Simulation summary

SrMnAs [P4/nmm] (at 4.5 GPa) was studied in HSEsol (remark: doubtful: it relaxed to a cell whose proportions differ from the given one's by over 8%), where its bulk modulus equals 65 GPa.
Within r²SCAN, Sr2Pd4As3 [I-4m2] ((001) biaxial strain, ε = -0.5%) is found to have an atomic volume of 21 Å3/atom.
9R-zinc(II) sulfide [R3m] was studied in SOGGA, where its elastic constant C33 equals 149.1 GPa, its elastic constant C44 equals 28.44 GPa, its Poisson's ratio from the Hill-averaged bulk and shear moduli equals 0.318, its longitudinal sound speed in the polycrystalline material equals 5.432 km s⁻¹, its S-wave velocity of the polycrystalline material equals 2.805 km s⁻¹ and its Θ_D (elastic) equals 350.1 K. In experiments on ZnS (F-43m), the transverse speed of sound is 2.776 km/s (295 K, Voigt-Reuss-Hill average of measured elastic constants). In experiments on ZnS (phase not stated), the Poisson's ratio is 0.29. In experiments on ZnS (sphalerite, F-43m), the longitudinal speed of sound is 5.38 km/s. In experiments on ZnS (zincblende, F-43m), the Debye temperature is 339 K (calorimetric, low-temperature limit).
CaGeAs2 [I-42d] was studied in GGA-PBEsol, where its formation energy per atom equals -0.5 eV/atom.